First-principles data

We ran MACE-MPA-0 (machine-learned potential) on Pt3Se2 (R32) and found that its volume is 19 Å³/atom.

We ran AM05 on Ru2NiAl3 (P4/mmm) and found that its volume is 13 Å³/atom.

We ran BEEF-vdW on IrB (I41md) and found that its volume is 11 Å³/atom.

When Ru3Ir2Ag (P3m1) is calculated with DFT-PBEsol, the volume is 14 Å³/atom.

When RbNaLiP (R3m) is calculated with DFT-r2SCAN, the volume is 29 Å³/atom.

When In2Al5As4Bi3 (R3m) (+0.8% uniaxial strain parallel to [1-100]) is calculated with HISS, the volume is 28 Å³/atom.

When MgTe (F-43m) (+1.2% uniaxial strain parallel to [110]) is calculated with vdW-DF, the volume is 36 Å³/atom. As measured, unstrained MgTe (P63mc) has a volume of 32.42 Å³/atom (diffraction).

When HgGaTeI (P3m1) is calculated with r2SCAN+D3(BJ), the volume is 33 Å³/atom.